Within r2SCAN, KTh2O2 [I4/mmm, No. 139] (remark: the magnetic order is undecided) is found to have a net magnetic moment of 0.14 μB/atom.

CsLa5Ni12Ge12 [P4/mmm, No. 123] was studied in r2SCAN, where its elongation of the equilibrium shape equals 1, its flatness of the equilibrium shape equals 3.71, its share of the equilibrium shape on its main form of face equals 65 %, its mean surface energy of the equilibrium shape equals 0.58 J/m², its formation energy of a 5 nm particle equals -0.450 eV per atom and its sphericity of the equilibrium shape equals 0.69.

Cs3Tb2Te2BrCl4(010) surface [Pmmn, No. 59] (against: Si) was studied in HSE06, as a correction to r²SCAN+rVV10 (remark: 4f levels left out), where its ionisation energy by HSE06 equals 5.07 eV and its electron affinity by HSE06 equals 2.39 eV.

Within r²SCAN+rVV10, Ga6Al7Sb13 [R3, No. 146] is found to have a calculated band gap of 1.14 eV.

CaAlBO4 [I-4, No. 82] was studied in r2SCAN, where its volume equals 11.6 Å³/atom. In experiments on CaAlBO4 (Ccc2), the volume is 12.89 Å³/atom (diffraction).

Within r²SCAN+rVV10, NaBNH5 [Pbca] is found to have a net magnetic moment of 0.00 μB/atom.

TaSi2P4 [P6_3/mmc, No. 194] was studied in r2SCAN, where its density equals 4.31 g/cm³, its cohesive energy equals 4.77 eV/atom and its states at Fermi level equals 0.339 per eV per atom.

Within PBEsol, a (10-10)-oriented surface of RbLaO(CO3) [P-6m2, No. 187] is found to have a surface energy of 0.45 J/m2.

The (001) surface of TlBaBiTeO6 [P4/nmm] was studied in r²SCAN+rVV10, where its surface energy equals 0.68 J/m2.

Within r2SCAN, YSc2Ga4 [I4/mmm, No. 139] is found to have a volume of 19.9 Å³/atom.

CdI2-type GeI2 was studied in r²SCAN+rVV10, where its net magnetic moment equals 0.00 μB/atom.

Within r²SCAN+U, NaSr9V6O25 [P3, No. 143] is found to have a calculated least direct gap of 1.85 eV.

La2TeS2 [P-3m1] was studied in r²SCAN+rVV10, where its density equals 5.18 g/cm³, its energy above competing phases equals -23 meV/atom and its cohesive energy equals 5.77 eV/atom.

Within r²SCANh, Ba5In3HfTa3O18 [C2/m, No. 12] is found to have a calculated least direct gap of 3.93 eV, a density of 8.00 g/cm³ and an energy above competing phases of 32 meV/atom.

Zn4Ta2O9(001) surface [Pbcn, No. 60] was studied in r2SCAN, where its surface energy equals 1.03 J/m2.

Sr2Cu2CoO2S2 [I4/mmm, No. 139] was studied in r2SCAN, where its shear modulus equals 45 GPa and its Young's modulus equals 115 GPa.

Ba2Fe2OSe2F2 [I4/mmm, No. 139] was studied in r2SCAN, where its density equals 5.78 g/cm³, its energy above competing phases equals 31 meV/atom and its cohesive energy equals 4.88 eV/atom.

Within r²SCAN+rVV10, Cs2TlYI6 [P2_1/c, No. 14] is found to have a shear modulus of 5 GPa and a Young's modulus of 14 GPa.

Within LDA, the (201) surface of ZrNi4As2 [P42/mnm] (no spin) is found to have a work function of 4.72 eV.

Within r2SCAN, Ti2O [Pnnm, No. 58] (NSP calculation) is found to have a formation energy of -1.98 eV/atom.

Within r2SCAN, CsB4CN3 [P6_3/mmc, No. 194] is found to have a formation energy of -1.02 eV/atom.

Within r2SCAN, Ti3Ru6AlSi2 [Immm, No. 71] is found to have a bulk modulus of 250 GPa.

Within r2SCAN, the (210) surface of ZnBeS2 [F-43m] is found to have a surface energy of 0.89 J/m2.

trirutile LiTaWO6 was studied in r2SCAN, where its net magnetic moment equals 0.00 μB/atom.

Within r2SCAN, MgMo2Si2 [P4/mbm, No. 127] (slab: large) (remark: +3.58 eV on another face) is found to have an adsorption energy of C less that of O by r2SCAN of 3.01 eV.

Within r2SCAN, YHfTaB6 [P-6m2, No. 187] is found to have a volume of 10.2 Å³/atom.

Within r²SCAN, against HSE06's band edges, the Co interstitial in R-Nb2O5 is found to have a defect's deepest level, from the nearer band edge of 1.51 eV.

Mg5Hg3 [P6_3/mcm, No. 193] was studied in r2SCAN, where its density equals 6.97 g/cm³, its energy above competing phases equals -3 meV/atom, its cohesive energy equals 1.47 eV/atom and its states at Fermi level equals 0.26 per eV per atom.

Within r2SCAN, La3Pd3O11(110) surface [Pn-3, No. 201] is found to have a surface energy of 1.39 J/m2.

Within r2SCAN, Ga2GeO5 [P6/m, No. 175] is found to have a density of 4.63 g/cm³ and a cohesive energy of 4.83 eV/atom. In experiments on Ga2GeO5 (Pnnm), the density is 4.98 g/cm³.

Within r2SCAN, Mg3Ga3N5(0001) surface [R-3m, No. 166] is found to have a surface energy of 0.81 J/m2.

YGaO3 [Pnma, No. 62] was studied in HSE06 with spin-orbit coupling, where its calculated band gap equals 4.73 eV.